Q: What does GGA-PBEsol give for MgMnTeO₆ [P312] (8 GPa) (remark: not the ground state)?
A: The unit cell dimension a is 4.916 angstrom, the c is 4.378 angstrom, the density is 5.488 g/cc, the mean nearest-neighbour distance is 1.905 angstrom, the minimum first-shell distance around Mg is 2.085 angstrom and the longest Mg–neighbour distance in the first coordination sphere is 2.085 angstrom.

Q: What does r²SCAN give for SbAl₃N₂P₂ [P3m1]?
A: The unit cell dimension a is 3.232 angstrom, the c is 13.86 angstrom, the density is 3.878 g/cc and the mean nearest-neighbour distance is 2.057 angstrom.

Task: estimate the r²SCAN result for the tantalum iron phosphide Ta₄FeP [P4/mcc].
Answer: unit cell dimension a 6.076 angstrom, c 5.077 angstrom, density 14.36 g/cc, mean nearest-neighbour distance 2.549 angstrom, minimum first-shell distance around Ta 2.554 angstrom and longest Ta–neighbour distance in the first coordination sphere 3.296 angstrom
Measurements on it find a = 6.101, c = 5.006 Å (Nb4CoSi type, X-ray diffraction) and a density of 14.45 g/cm³ (Nb4CoSi type, X-ray density, X-ray diffraction).

Q: What does GGA-PBEsol give for A-type Tb₂O₃ ((0001) in-plane biaxial strain of +2%)?
A: The unit cell dimension a is 3.742 angstrom and the minimum first-shell distance around Tb is 2.237 angstrom.

Task: estimate the r²SCAN result for CdAlSbS [R3m].
Answer: unit cell dimension a 4.288 angstrom, c 20.66 angstrom, density 4.440 g/cc and mean nearest-neighbour distance 2.463 angstrom

Task: estimate the r²SCAN result for Sc6TeSe [Amm2].
Answer: unit cell dimension a 8.751 angstrom, lattice constant b 3.685 angstrom, c 11.16 angstrom, density 4.395 g/cc, mean nearest-neighbour distance 2.845 angstrom and minimum first-shell distance around Sc 2.776 angstrom

Q: What does r2SCAN+D3(BJ) give for the scandium selenide ScSe₃ [Cmcm]?
A: The unit cell dimension a is 3.785 angstrom, the lattice constant b is 23.39 angstrom, the c is 3.786 angstrom, the density is 5.586 g/cc, the mean nearest-neighbour distance is 2.737 angstrom and the minimum first-shell distance around Sc is 2.797 angstrom.

Task: estimate the r²SCAN result for the titanium copper boride TiCuB [P3̄m1] ((0001) in-plane biaxial strain of -3%).
Answer: unit cell dimension a 2.896 angstrom, c 9.244 angstrom, density 6.045 g/cc, mean nearest-neighbour distance 2.162 angstrom, minimum first-shell distance around B 1.672 angstrom and longest B–neighbour distance in the first coordination sphere 1.672 angstrom

Q: What does r2SCAN+rVV10 give for SnSi2C2 [R3m]?
A: The unit cell dimension a is 3.182 angstrom, the c is 49.54 angstrom, the density is 4.562 g/cc and the mean nearest-neighbour distance is 1.944 angstrom.

Task: estimate the r²SCAN result for the barium gallium selenide BaGa₂Se₄ [Cccm] ((010) in-plane biaxial strain of +0.75%).
Answer: unit cell dimension a 6.349 angstrom, lattice constant b 11.33 angstrom, c 11.55 angstrom, density 4.738 g/cc, mean nearest-neighbour distance 2.558 angstrom and minimum first-shell distance around Ba 3.407 angstrom
In experiments on unstrained BaGa2Se4 (SrAl2Se4 type, Cccm), the density is 4.78 g/cm³ (directly measured density).

Task: estimate the r²SCAN result for Ga₂PAs [Cm] ((010) in-plane biaxial strain of +3%).
Answer: unit cell dimension a 13.42 angstrom, lattice constant b 3.879 angstrom, c 7.011 angstrom, density 4.535 g/cc, mean nearest-neighbour distance 2.417 angstrom and minimum first-shell distance around As 2.456 angstrom

Q: What does r²SCAN give for intermetallic NbAg₃ [P4/nmm]?
A: The unit cell dimension a is 2.829 angstrom, the c is 17.41 angstrom, the density is 9.930 g/cc, the mean nearest-neighbour distance is 2.829 angstrom, the minimum first-shell distance around Nb is 2.829 angstrom and the longest Nb–neighbour distance in the first coordination sphere is 3.027 angstrom.

Q: What does HSE give for CsICl₆ [R3̄] ((0001) in-plane biaxial strain of -4.5%)?
A: The unit cell dimension a is 9.692 angstrom, the c is 9.329 angstrom, the density is 3.102 g/cc, the mean nearest-neighbour distance is 2.625 angstrom, the minimum first-shell distance around Cl is 2.466 angstrom and the longest Cl–neighbour distance in the first coordination sphere is 2.466 angstrom.

Task: estimate the r²SCAN result for the yttrium scandium hafnium nitride YSc₂Hf₃N₆ [C2/m] ((010) in-plane biaxial strain of +3%).
Answer: unit cell dimension a 5.755 angstrom, lattice constant b 9.541 angstrom, c 5.787 angstrom, density 8.843 g/cc, mean nearest-neighbour distance 2.262 angstrom and minimum first-shell distance around N 2.214 angstrom

Task: estimate the HSE result for the lanthanum niobium oxide La₃NbO₇ [Cmcm] (under uniaxial strain of +0.8% in the [010] direction).
Answer: unit cell dimension a 11.10 angstrom, lattice constant b 7.633 angstrom, c 7.761 angstrom, density 6.281 g/cc, mean nearest-neighbour distance 2.153 angstrom and minimum first-shell distance around Nb 1.982 angstrom
Experiment gives La3NbO7 (Cmcm) a = 11.176, b = 7.639, c = 7.761 Å (polycrystal, X-ray diffraction, on the paper's own axes).

Task: estimate the r²SCAN result for CdHg₃S₂Te₂ [R3m] (under uniaxial strain of +1% in the [11̄00] direction).
Answer: unit cell dimension a 4.450 angstrom, c 43.32 angstrom, density 6.986 g/cc, mean nearest-neighbour distance 2.660 angstrom, minimum first-shell distance around Hg 2.550 angstrom and longest Hg–neighbour distance in the first coordination sphere 2.845 angstrom

Task: estimate the r²SCAN result for intermetallic Ti₂Co₄Al₃ [P3̄m1].
Answer: unit cell dimension a 4.155 angstrom, c 7.695 angstrom, density 5.952 g/cc and mean nearest-neighbour distance 2.438 angstrom

Task: estimate the r²SCAN result for MoCo₃SiGe₃ [P1] (7.5 GPa).
Answer: unit cell dimension a 4.611 angstrom, lattice constant b 4.624 angstrom, c 4.635 angstrom, density 8.718 g/cc, mean nearest-neighbour distance 2.338 angstrom and minimum first-shell distance around Mo 2.419 angstrom

Q: What does r²SCAN give for the tungsten aluminum germanide WAlGe [I4mm]?
A: The unit cell dimension a is 3.267 angstrom, the c is 8.425 angstrom, the density is 10.47 g/cc and the mean nearest-neighbour distance is 2.681 angstrom.

Task: estimate the r²SCAN result for intermetallic Ti₂CuAl [P2₁/m] (under uniaxial strain of +2.4% in the [100] direction).
Answer: unit cell dimension a 5.792 angstrom, lattice constant b 2.883 angstrom, c 7.873 angstrom, density 5.044 g/cc, mean nearest-neighbour distance 2.623 angstrom and minimum first-shell distance around Cu 2.507 angstrom

Q: What does r²SCAN give for intermetallic AuAg₄Zn₄ [I4/mmm]?
A: The unit cell dimension a is 8.787 angstrom, the c is 3.689 angstrom, the density is 10.38 g/cc and the mean nearest-neighbour distance is 2.745 angstrom.

Task: estimate the HSE result for the strontium tin selenide SrSn₂Se₃ [Immm] (under uniaxial strain of +1.2% in the [010] direction).
Answer: unit cell dimension a 4.324 angstrom, lattice constant b 6.175 angstrom, c 13.00 angstrom, density 5.377 g/cc, mean nearest-neighbour distance 3.040 angstrom and minimum first-shell distance around Se 3.024 angstrom

Task: estimate the GGA-PBEsol result for the chromium aluminum boride Cr₃Al₂B₂ [Cmmm] (remark: not the ground state).
Answer: unit cell dimension a 2.909 angstrom, lattice constant b 17.21 angstrom, c 2.912 angstrom, density 5.277 g/cc and mean nearest-neighbour distance 2.132 angstrom

Task: estimate the r²SCAN result for the titanium tantalum boride TiTa₃B₄ [Pmm2] (under uniaxial strain of +2.4% in the [001] direction).
Answer: unit cell dimension a 3.112 angstrom, lattice constant b 3.254 angstrom, c 8.871 angstrom, density 11.72 g/cc, mean nearest-neighbour distance 2.119 angstrom and minimum first-shell distance around Ta 2.387 angstrom

Q: What does HSE give for the lithium thallium titanium fluoride LiTlTiF₆ [P312] ((0001) in-plane biaxial strain of +1.5%)?
A: The unit cell dimension a is 5.354 angstrom, the c is 6.028 angstrom, the density is 4.141 g/cc, the mean nearest-neighbour distance is 2.006 angstrom, the minimum first-shell distance around Tl is 2.845 angstrom and the longest Tl–neighbour distance in the first coordination sphere is 2.845 angstrom.

Q: What does GGA-PBEsol give for Si3C2 [I-4m2]?
A: The unit cell dimension a is 2.881 angstrom, the c is 27.84 angstrom, the density is 3.111 g/cc and the mean nearest-neighbour distance is 1.901 angstrom.

Q: What does r²SCAN give for intermetallic YFeGa [P4/nmm] ((110) in-plane biaxial strain of +1%)?
A: The unit cell dimension a is 4.262 angstrom, the c is 6.313 angstrom, the density is 6.213 g/cc, the mean nearest-neighbour distance is 2.566 angstrom, the minimum first-shell distance around Ga is 2.435 angstrom and the longest Ga–neighbour distance in the first coordination sphere is 2.435 angstrom.

Q: What does r²SCAN give for intermetallic Ir₄Rh₅Ni [P4/mmm]?
A: The unit cell dimension a is 2.701 angstrom, the c is 18.73 angstrom, the density is 16.30 g/cc and the mean nearest-neighbour distance is 2.658 angstrom.

Q: What does r²SCAN give for α-Ga₄GeO₈ (under uniaxial strain of -1.5% in the [010] direction)?
A: The unit cell dimension a is 12.35 angstrom, the lattice constant b is 2.966 angstrom, the c is 9.458 angstrom, the density is 5.632 g/cc, the mean nearest-neighbour distance is 1.852 angstrom and the minimum first-shell distance around O is 1.820 angstrom.
Experimentally, Ga4GeO8 (C2/m) has a = 12.169, b = 3.005, c = 9.414 Å (diffraction, on the paper's own axes).

Task: estimate the r²SCAN result for intermetallic Ca₂Ag₂PbSn₃ [Cm] (0.5 GPa).
Answer: unit cell dimension a 11.84 angstrom, lattice constant b 4.655 angstrom, c 7.429 angstrom, density 7.008 g/cc, mean nearest-neighbour distance 2.956 angstrom and ⟨d⟩ from the Pb site to its 7 NNs 3.131 angstrom

Task: estimate the r²SCAN result for the titanium aluminum carbide Ti₃AlC₂ [P6₃/mmc].
Answer: unit cell dimension a 3.069 angstrom, c 18.63 angstrom, density 4.252 g/cc, mean nearest-neighbour distance 2.230 angstrom, minimum first-shell distance around Al 2.895 angstrom and longest Al–neighbour distance in the first coordination sphere 3.069 angstrom
Experiment gives it a = 3.08 Å (powder XRD) and a density of 4.25 g/cm³ (hexagonal).

Task: estimate the GGA-PBEsol result for intermetallic Ti₂CuAl₃ [P6₃/mmc].
Answer: unit cell dimension a 5.129 angstrom, c 7.828 angstrom, density 4.474 g/cc, mean nearest-neighbour distance 2.580 angstrom, minimum first-shell distance around Ti 2.799 angstrom and longest Ti–neighbour distance in the first coordination sphere 3.164 angstrom